[PET-MAD-S 1.6+D3(BJ) (machine-learned potential)] ZrSSe (space group P3m1, #156): bulk modulus = 35 GPa
[AM05] Ag2CuAuPd2Sn2 (space group Pm, #6), (1,1) superlattice (remark: doubtful: it relaxed to a cell whose proportions differ from the given one's by over 8%): E_f = -0.2 eV/atom
[r2SCAN] HgZnSeTe (space group P3m1, #156): E_f = -0.4 eV/atom
[PBE] In2GaAlP4 (space group Pmm2): density = 3.980 g/cm^3, average nearest-neighbor distance ⟨dNN⟩ = 2.444 Å, a-axis length = 4.044 Å, b-axis lattice constant = 8.088 Å, lattice parameter c = 5.744 Å, average distance d_avg from P to the 4 nearest atoms = 2.482 Å
[HSE06@PBE] BaSrHfZrO6 (space group P4mm), 1 + 1 superlattice: calculated VBM–CBM gap = 5.2 eV
[PET-OMat-S (machine-learned potential)] CsSnClI2 (space group P4/mmm, #123): E_f = -1.3 eV/atom
[PBE+D3(BJ)] PtSSe, two-dimensional crystal: E_f = -0.3 eV/atom
[LDA] TaS2, two-dimensional crystal: average DOS within approximately ±0.2 eV of the Fermi level = 0.706 states/eV per atom
[LDA] InS, two-dimensional crystal (remark: doubtful: it includes the strain energy of another functional's geometry): E_f = -0.6 eV/atom
[AM05] Pd3CoSe2Te2 (space group P3m1, #156): average DOS within approximately ±0.4 eV of the Fermi level = 0.664 states/eV per atom
[revPBE] BaFCl (space group P4/nmm, #129): V/N = 25 Å3/atom [experimental value: volume = 23.25 Å³/atom (diffraction)]
[PBE] PbSnSSe (space group P4/mmm, #123): V/N = 28 Å3/atom